HSE06 hybrid DFT predicts that anticotunnite Li$_2$O has a calculated band gap of 7.49 eV. In experiments on Li2O (Fm-3m), the band gap is 8.0 eV.
HSE06 hybrid DFT gives ZnBeS$_2$ (No. 26) a cell volume per atom of 17.0 Å³ per atom.
r2SCAN meta-GGA predicts that Sr$_3$SiO$_4$S (No. 62) has a density of 3.83 g cm⁻³ and a cohesive energy (E$_{coh}$) of 5.66 eV/atom.
HSE06 hybrid DFT gives Lu2BeO4 (Pnma) a calculated band gap of 5.64 eV.
r2SCAN meta-GGA gives the (001) surface of YNi2Si2 (I4/mmm) (no spin) a specific surface energy of 1.88 J m-2.
r2SCAN+U predicts that NaCrF$_6$ (No. 148) has a calculated minimum direct band gap of 0.87 eV.
r2SCAN meta-GGA gives BaSiS$_3$(001) (No. 62) a specific surface energy of 0.32 J m-2.
r2SCAN meta-GGA predicts that Ba$_2$MgAu$_3$ (No. 59) has a shear modulus G of 14 GPa and a Young's modulus of 38 GPa.
r2SCAN+rVV10 predicts that Al$_2$Ge$_2$TeO$_{10}$ (No. 136) has a m*$_{DOS}$,e of 0.39 mₑ, a density of states effective mass of holes m$_{dh}$ of 1.48 mₑ, a minimum CB to CB+1 separation ΔE$_{min}$ around the CBM of 0.53 eV, a minimum directional electron effective mass of 0.40 mₑ, a maximum directional electron effective mass of 0.41 mₑ and a splitting between the spin-up and spin-down conduction band minima of 0.00 eV.
r2SCAN meta-GGA gives CeZr$_2$N$_4$(001) (No. 63) a specific surface energy of 1.39 J m-2.
RPBE gives Ba$_8$SnO$_6$(100) (No. 38) a carbon adsorption energy calculated with the RPBE functional of 3.46 eV.
r2SCAN meta-GGA gives MgZnTe$_2$ (No. 122) a ΔH$_f$ of -0.80 eV/atom.